Calculated properties

manganese platinum selenide MnPtSe₄ (C2/m), sheet, number of layers: 1
functional: TM
remark: not the ground state; doubtful: it includes the strain energy of another functional's geometry
ΔE_f: -0.38 eV/atom

cubic InN, point defect Re(In), 1 in every 16 substituted
functional: MACE-MPA-0 (machine-learned potential)
substitution energy: 2.10 eV

magnesium carbide Mg₂C₃ (Pnnm), point defect Ni(Mg), 12.5% Ni doping
functional: r2SCAN meta-GGA
net μ_spin per cell: 2 μB
highest spin moment of any atom: 1.345 μB

yttrium silver sulfide YAgS₂ (C2/m)
functional: HSE06 hybrid DFT
ΔE_f: -1.55 eV/atom

titanium antimonide Ti₁₁Sb₅ (C2), neutral point defect Nᵢ, 32-atom host supercell, Sb-rich regime
functional: optB88-vdW
remark: doubtful: it includes the strain energy of another functional's geometry
ΔE_f: -2.28 eV

chalcopyrite AgGaSe2 (I-42d), Co substituting for Ag, 1 in 8
functional: DFT (PBEsol)
calculated E_LUMO − E_HOMO: 0.000 eV

SnGe5Se5Te (P3m1)
functional: DFT-LDA
calculated maximum gap around the Fermi energy: 0.273 eV
calculated E_LUMO − E_HOMO: 0.273 eV

gamma-TeO₂ (P2₁2₁2₁)
functional: r2SCAN meta-GGA
a: 4.433 angstrom
lattice parameter b: 4.883 angstrom
lattice constant c: 8.784 angstrom
observed: a = 4.343 Å (single crystal, 296 K, single-crystal X-ray diffraction, on the paper's own axes)

palladium germanide Pd₅Ge (C2/m)
functional: r2SCAN+SOC
near-Fermi-level density of states (DOS, window half-width ≈ 0.4 eV): 0.640 states/eV per atom

barium lanthanum gold telluride BaLaAuTe₃ (Cmcm)
functional: HSE06 hybrid DFT
calculated maximum gap around the Fermi energy: 1.413 eV
calculated E_LUMO − E_HOMO: 1.413 eV

MoCu4 (I4/mmm), (110) surface, 7.2 Å film
functional: r2SCAN+SOC
work function Φ: 4.41 eV

intermetallic CoPt₈ (I4/mmm), (110)-oriented surface, thickness t = 17.5 Å
functional: r2SCAN meta-GGA
calculated band gap: 0.00 eV